DFT results

crystal  symmetry  functional  computed band-gap energy [eV]  expt.
Ac2O2Te  I4/mmm  HSE06  2.94  -
β-tin Ge  I4_1/amd  r2SCAN  0.00  -
LiNiO2  I4_1/amd  r2SCAN+U  0.53  LiNiO2 (R-3m): band gap 0.4 eV (powder)
MnI2  Pnnm  r2SCAN+U+rVV10  2.65  MnI2 (P-3m1): band gap 4.4 eV (film, 1 layer, scanning tunnelling microscopy and spectroscopy)
SrSiH2  P2_1/m  HSE06  0.00  -
LiN3  C2/m  HSE06  5.04  -
Ca3GeN3  R-3  r2SCAN  0.79  -
LiNi2Ga4  P4/mmm  r2SCAN  0.00  -
YCuSeS  P2_1/c  HSE06  1.71  -
ScBr3  R-3c  DD-r2SCANH with spin-orbit coupling  4.21  ScBr3 (R-3): optical gap 3.5 eV (p to d band edge, approximate, optical absorption)
ordered Cs0.5Na0.5H  Cmcm  HSE06  4.40  -
SrAuP  P6_3/mmc  HSEsol  0.00  -
CsTl2GaF6  P-1  HSE06  5.30  -
KWOF5  I4mm  HSE06  6.12  -
RbBe2CN3  Amm2  HSE06  2.72  -
KSi3AsS5  P1  r2SCAN  2.10  -